Computed values

YAgSnTe3 (yttrium silver tin telluride) [P2_1/m], (001) slab, slab thickness = 9.4 Å
functional: HSE06
calculated band gap: 1.60 eV

Y5PtTe4 (yttrium platinum telluride) [I4/mmm], (110) slab, slab thickness = 8.9 Å
functional: PBEsol
calculated band gap: 0.00 eV

Y2ScGaC2O2 [P2/m]
functional: HSE12
calculated band gap: 1.42 eV

Tl2MnSiSe4(100) [I-42m], slab thickness = 7.9 Å
functional: HISS
remark: not the ground state
calculated band gap: 1.52 eV

Pt-Pd compound Pt7Pd2 [P-31m]
functional: HISS
calculated band gap: 0.00 eV

TiSiO4(100) [P-42_1m], slab thickness = 10.9 Å
functional: HSE06
calculated band gap: 3.63 eV

Rh-Pt compound Rh5Pt [P4/mmm]
functional: optB86b-vdW
calculated band gap: 0.00 eV

Mo-Co compound MoCo2 [P6_3/mmc], (10-10) slab, slab thickness = 4.0 Å
functional: r2SCAN
calculated band gap: 0.00 eV

PtSnSe (platinum tin selenide), slab cut parallel to the (100) plane, around 9 angstroms thick, outermost tin swapped out for silicon
functional: HSE06
calculated band gap: 0.57 eV

InGaAlB2Sb5 [Cm]
functional: HSE06
calculated band gap: 0.43 eV

ordered PbS0.75Se0.25(100) [P2_1/m], slab thickness = 7.9 Å
functional: N12-SX
calculated band gap: 1.93 eV

VRhSb [F-43m], (110) surface, 4.2 Å film
functional: HSE06
calculated band gap: 0.00 eV

HgP2 (mercury phosphide) [P4_32_12], (100) slab, slab thickness = 7.9 Å
functional: r2SCAN
remark: doubtful: the gap is so narrow that the bands may be crossed or inverted
calculated band gap: 0.09 eV

La2Co2Ge2N [C2/m], (010) surface, 9.8 Å film
functional: HSE06
calculated band gap: 0.00 eV

Ca2Zn3Ge (calcium zinc germanide) [Pmc2_1], (110) slab, slab thickness = 3.8 Å
functional: HSE06
calculated band gap: 0.00 eV

Co-Al compound Co3Al [Fm-3m], (110) slab, slab thickness = 7.9 Å
functional: PBEsol+DMFT
calculated band gap: 0.00 eV

Sr-Y-Au-Zn compound SrYAu2Zn2 [P-3m1], (11-20) slab, slab thickness = 9.1 Å
functional: r2SCAN
calculated band gap: 0.00 eV

Co-Sn compound CoSn8 [P-62m], (10-10) slab, slab thickness = 13.9 Å
functional: r²SCAN+rVV10
calculated band gap: 0.00 eV

SrLa2Mg3Pd6Hg3 [F222]
functional: HSE06
calculated band gap: 0.00 eV

SrCu2SiS4(100) [I-42m], slab thickness = 6.1 Å
functional: HSE06
calculated band gap: 2.55 eV
measured: bulk SrCu2SiS4 (P3121): band gap = 3.04 eV (powder, 295 K, diffuse reflectance)

Mg-Ta-Pt compound MgTaPt2, slab cut parallel to the (110) plane, around 12 angstroms thick, outermost magnesium swapped out for indium
functional: HISS
calculated band gap: 0.00 eV

Zr-Fe-Co compound Zr6FeCo5 [Cmmm]
functional: HISS
calculated band gap: 0.00 eV

BaZn3Ga [I4mm]
functional: HSE12s
calculated band gap: 0.00 eV

Ba4SiGe3N8 [P-4]
functional: r²SCAN50
calculated band gap: 6.39 eV